DFT results

formula, symmetry, case, expt., theory, remark, volume per atom [Å3/atom]
orthorhombic Ti2ZrHfSi8, "Amm2, No. 38", -1% biaxial strain in the (001) plane, -, DFT (PBEsol), -, 14.8
orthorhombic Pb3SnSSe2Te, "Pmm2, No. 25", -, -, DFT (PBEsol), -, 28.5
rhombohedral AlInAsSb, "R3m, No. 160", -, -, DFT (PBE), -, 29.5
trigonal CdMgSe2, "P3m1, No. 156", -, -, WC, -, 27.6
orthorhombic TiZrHf2N4, "Pmm2, No. 25", -2% biaxial strain in the (001) plane, -, DFT (PBE), -, 11.1
orthorhombic cobaltous chromate (CoCrO4), "Cmcm, No. 63", +1.6% biaxial strain in the (010) plane, unstrained CoCrO4 (Cmcm): volume = 11.92 Å³/atom (diffraction), DFT (PBE), -, 12.0
orthorhombic VTiSi4, "Amm2, No. 38", +2.4% biaxial strain in the (001) plane, -, PET-MAD-S 1.6 (machine-learned potential), -, 13.9
antifluorite Li2Te, Fm-3m, -, volume = 22.93 Å³/atom (diffraction), r2SCAN meta-GGA, -, 22.9
monoclinic AlInNSb, "Pm, No. 6", -, -, PBE+D3(BJ), -, 19.8
rhombohedral NbBiLi2O6, "R3, No. 146", -, -, MACE-MPA-0 (machine-learned potential), -, 12.4
tetragonal MgCoPb2O4, "P4/mmm, No. 123", -, -, DFT (PBEsol), -, 14.2
orthorhombic SnZnCdO4, "Pmma, No. 51", +1.5% uniaxial strain along [001], -, SevenNet-l3i5 (machine-learned potential), -, 13.5
tetragonal PbSiS4, "P-4m2, No. 115", -, -, DFT-LDA, -, 22.4
monoclinic Au3PtZrLu, "Cm, No. 8", at 8 GPa, -, PET-MAD-S 1.6 (machine-learned potential), -, 17.9
trigonal NbTaN, "P3m1, No. 156", -, -, PET-OMAD-S (machine-learned potential), -, 13.2
Sb, Pm-3m, -, volume = 31.55 Å³/atom (diffraction), MACE-MPA-0 (machine-learned potential), -, 30.0
WC-type molybdenum mononitride, -, -, MoN (P63mc): volume = 10.01 Å³/atom (diffraction), DFT-LDA, -, 9.7
tetragonal Hf3PbBa2O9, "P4/mmm, No. 123", +0.75% biaxial strain in the (110) plane, -, PET-OMat-S (machine-learned potential), -, 14.8
tetragonal InLiF2, "P4/mmm, No. 123", -, -, DFT (PBEsol), -, 16.3
tetragonal FePbO2, "P4/mmm, No. 123", -, -, MACE-MPA-0 (machine-learned potential), doubtful: it relaxed to a cell whose proportions differ from the given one's by over 8%, 15.1
monoclinic HgAgSbS3, "Cc, No. 9", -, -, PET-OMAD-S (machine-learned potential), -, 22.5
hexagonal Ir2Si, "P63/mmc, No. 194", at 20 GPa, -, DFT-LDA, -, 12.6
tetragonal hafnium zirconate (HfZrO4), "P-4m2, No. 115", at 6 GPa, -, DFT (PBE), -, 11.0
perovskite BiSrO3, -, +1.5% biaxial strain in the (001) plane, unstrained BiSrO3 (P21/c): volume = 15.38 Å³/atom (diffraction), r2SCAN meta-GGA, -, 15.9